Calculated properties

orthorhombic MnBa2As2 (Ibam, No. 72); PBE; density 5.18 g/cm³; energy above competing phases 9 meV/atom; cohesive energy 3.61 eV/atom
orthorhombic PbCuSc (Pnma, No. 62); r2SCAN; bulk modulus 83 GPa
trigonal Be2BaAs2 (P-3m1, No. 164); r2SCAN; volume 20.7 Å³/atom
orthorhombic KRbO (Pnma, No. 62); r2SCAN; electronic permittivity by r2SCAN 3.19
orthorhombic GaZn3Zr2Hf2 (Fmmm, No. 69); r2SCAN; net moment 0.00 μB/atom
orthorhombic Ni4FeLa (Cmmm, No. 65); r2SCAN; lead of parallel spins with both orders on one structure 57.0 meV per magnetic atom; change of the lead of parallel spins for each 1% more volume -0.22 meV per magnetic atom; excess volume of parallel spins over the opposed order -0.09 %; size of the moments with parallel spins over that in the opposed order 1.19
tetragonal AlMnSi (P4/nmm, No. 129); PBE; energy of formation -0.39 eV/atom
triclinic BeSr2Li2O4 (P-1, No. 2); r2SCAN; net moment 0.00 μB/atom
Sr3Ca2Fe3O12 (P1); r2SCAN+U; net moment 0.60 μB/atom
monoclinic VMnF4 (P21/c, No. 14); r2SCAN+U; energy of formation -2.97 eV/atom
Mn5Se4Br2 (C2); r2SCAN+rVV10; net moment 0.00 μB/atom
Au5S2Br (Cmme); r2SCAN+rVV10; bulk modulus 38 GPa; shear modulus 6 GPa; Young's modulus 17 GPa
orthorhombic V2ZrC2 (P21212, No. 18); PBE; volume 12.0 Å³/atom
VKrF4 (P4/mbm); r2SCAN+rVV10; energy of formation -2.62 eV/atom
hexagonal BiLi3 (P63/m, No. 176); r2SCAN; net moment 0.00 μB/atom
orthorhombic PtNi5Ti2 (Ama2, No. 40); r2SCAN; density 10.04 g/cm³; energy above competing phases 5 meV/atom; cohesive energy 5.35 eV/atom; states at Fermi level 0.17 per eV per atom
monoclinic Tl2TeI6 (P21/c, No. 14); r2SCAN; volume 42.4 Å³/atom; vs experiment: volume 40.12 Å³/atom (diffraction)
monoclinic CuGdS2 (P21/c, No. 14); r2SCAN+D3; largest atomic moment 6.97 μB; magnetisation 0.00 T; lead of parallel spins over the best other order -1 meV per magnetic atom
monoclinic NiMnO5As (C2/c, No. 15); r2SCAN; largest atomic moment 3.32 μB; magnetisation 0.25 T; lead of parallel spins over the best other order -17 meV per magnetic atom
double perovskite OsNd2LiO6; r2SCAN; shear modulus 60 GPa; Young's modulus 156 GPa
triclinic NiHPO4·3H2O (P1, No. 1); r2SCAN+U+rVV10; volume 8.2 Å³/atom
monoclinic C4O2N3Cl3 (C2/m, No. 12); r2SCAN+D4; volume 17.8 Å³/atom
cubic In2BeO4 (Fd-3m, No. 227); PBE; density 6.24 g/cm³; energy above competing phases 275 meV/atom; cohesive energy 4.60 eV/atom
monoclinic SnCaGeF6 (Cc, No. 9); PBE; energy of formation -2.75 eV/atom
tetragonal VTiF6 (P4/mcc, No. 124); r2SCAN+rVV10; energy of formation -3.50 eV/atom
monoclinic BeSiN2 (P21/c, No. 14); r2SCAN; density 3.12 g/cm³; energy above competing phases 64 meV/atom; cohesive energy 5.85 eV/atom; vs experiment: BeSiN2 (wurtzite, P63mc): density 3.12 g/cm³ (pycnometric)
RbHg3 (R-3m); r2SCAN; density 8.64 g/cm³; energy above competing phases 30 meV/atom; cohesive energy 0.76 eV/atom; states at Fermi level 0.40 per eV per atom
rhombohedral HfPbO3 (R3c, No. 161), gap: HSE06, wavelength: 589, thickness: 500; r2SCAN; computed Kane energy of the transition across the least direct gap 3.42 eV
W3Mn3Be2B (P-62m); r2SCAN; net moment 0.00 μB/atom
KGd2N2 (I4/mmm); r2SCAN; computed band gap 0.00 eV
LuAuSe2 (R-3m); r2SCAN+rVV10; volume 28.2 Å³/atom
orthorhombic TcMg2O4 (Imm2, No. 44); PBE; volume 11.1 Å³/atom